Simulation summary

half-Heusler ScRhTe, $\mathrm{Co_{Rh}}$, 1 in 8 / SG4 / calculated widest band gap in the vicinity of the Fermi level 0.496 eV / calculated occupied-unoccupied gap 0.496 eV
TlCdZrF$_7$ (space group Cmcm), $\mathrm{Tl_{Zr}}^{0}$, 40-atom cell, from the pure elements / DFT (LDA) (remark: doubtful: it includes the strain energy of another functional's geometry) / energy of formation 12.1 eV
Ge$_3$Si$_2$C (space group P3m1), $\mathrm{Ga_{Si}}$ (site 1 of 2), 1 in 18 / DFT (PBEsol) / electronic density of states near the Fermi level (within about 0.4 eV) 0.111 states/eV per atom
ReI$_3$ (space group P2$_1$/m), $\mathrm{Mn_{Re}}$ (7-fold site), 1 in 6 / DFT (LDA) / total spin magnetic moment of the cell 0.001 μ_B / largest single-site spin moment (m$_{max}$) 1.637 μ_B
MnCuGa (space group P-6m2) / PBEsol+SOC / total magnetic moment per atom 1.0 μB/atom
Cd$_5$ZnTe$_6$ (space group R3), $\mathrm{S_{Te}}$ (site 4 of 4), 1 in 12 / DFT (r2SCAN) / cell length a 7.861 Å / c 22.31 Å / average of the 4 shortest interatomic distances from the doping site 2.577 Å / relative variation of the volume per atom -2.626 %
Ta$_3$Al$_2$(1 0 0) slab (space group P4/mbm), 17.3 Å film / EAM (force field) / surface formation energy 1.1 J/m^2
Mg$_3$AgCu$_2$ (space group P4/mmm), $\mathrm{C_{i}}^{0}$, 24-atom cell, from the pure elements / optB88-vdW (remark: doubtful: it includes the strain energy of another functional's geometry) / energy of formation 1.6 eV
beta-TeO$_3$ / r²SCAN+SOC / calculated widest band gap in the vicinity of the Fermi level 1.900 eV / calculated occupied-unoccupied gap 1.900 eV [experiment: optical gap 3.1 eV (at an unstated temperature, by diffuse reflectance)]
Cd$_4$ZnHgS$_6$ (space group Cm) / hybrid DFT (HSE06) (remark: doubtful: it includes the strain energy of another functional's geometry) / enthalpy of mixing ΔH$_{mix}$ from the Imm2 end members Cd$_2$HgS$_3$ and Cd$_2$ZnS$_3$ 2.3 meV/atom
NbNiCuAl(1 1 0) slab (space group F-43m), 10.6 Å film / DFT (PBEsol) / workfunction 4.7 eV
1:2 ordered perovskite Ba$_3$MgTa$_2$O$_9$, $\mathrm{Mo_{Ta}}$, 1 in 6 / DD-RSH-CAM (remark: doubtful: differences from other cells or methods may come from unequal k-meshes, smearings or other settings) / largest single-site spin moment (m$_{max}$) 0.594 μ_B
RbLiSnF$_6$ (space group P312), $\mathrm{H_{i}}^{0}$, 27-atom cell, from the pure elements / SevenNet-l3i5+D3(BJ) (machine-learned potential) / energy of formation 1.3 eV
Hf$_3$Zr$_3$GaSb$_2$(10-10) slab (space group P-62m), 19.5 Å film / hybrid DFT (HSE06) / calculated E$_g$ 0.0 eV
ordered In$_{0.5}$Ga$_{0.5}$P$_{0.25}$As$_{0.75}$ (space group P-4m2), $\mathrm{Be_{Ga}}$, 1 in 8 / DFT (PBEsol) / substitution energy 0.7 eV
FePt$_4$Pd(1 1 0) slab (space group P4/mmm), 5.8 Å film / hybrid DFT (HSE06) / workfunction 5.2 eV
TaW$_2$SnS$_8$, $\mathrm{v_{S}}^{0}$ (next to 2 Sn and 1 W) in a sheet, 36-atom cell / DFT (PBEsol) / electronic density of states near the Fermi level (within about 0.4 eV) 0.243 states/eV per atom
Ba$_2$HgAsSb(0 1 0) slab (space group P2$_1$/m), 7.1 Å film / optB88-vdW / EA 3.2 eV
CaAg$_6$Ga$_4$ (space group P-6m2) / PET-MAD-S 1.6 (machine-learned potential) / G$_H$ 20.32 GPa / polycrystalline Young's modulus (Hill) 55.86 GPa / C$_{11}$ 103.2 GPa / C$_{12}$ 70.49 GPa / C$_{13}$ 55.43 GPa / C$_{33}$ 99.57 GPa
ZrTiNbN$_3$ (space group C2/c) / hybrid DFT (HSE06) / electronic density of states near the Fermi level (within about 0.4 eV) 0.325 states/eV per atom
CoNiCu4 (space group Cm) / EAM (force field) / G$_H$ 56.58 GPa / polycrystalline Young's modulus (Hill) 148.6 GPa / ν$_{VRH}$ 0.313 / longitudinal acoustic velocity (polycrystalline average) 4.859 km s⁻¹ / transverse sound velocity v$_t$ of the polycrystalline aggregate 2.536 km s⁻¹ / Debye temperature from elastic wave velocities 372.1 K
FeCo$_3$Ga$_2$(1 1 0) slab (space group P4/mmm), 8.0 Å film / HSE12s (remark: doubtful: the cells may be in different spin or electronic states, so their differences needn't come from the stated change) / total magnetic moment per atom 1.4 μB/atom
ordered Cd$_{0.2}$Hg$_{0.8}$S(0 1 0) slab (space group Cm), 8.3 Å film / HSEsol / EA 4.6 eV
Ir$_2$Rh$_9$Pt (space group P4/mmm), $\mathrm{v_{Rh}}^{0}$ (site 4 of 4), 48-atom cell, from the pure elements / DFT (PBEsol) / energy of formation 1.8 eV